Computed values

DFT-r2SCAN gives Tl3AsSe3 (space group R3m) a cell parameter a of 10.077 Å and a cell parameter along the c axis of 7.193 Å. As measured, it has a = 9.87, c = 7.094 Å (single crystal). r2SCANh predicts that CsCl-type ScPd has a cell parameter a of 3.291 Å. Measurements on it find a = 3.283 Å (experimental lattice constant quoted from earlier work).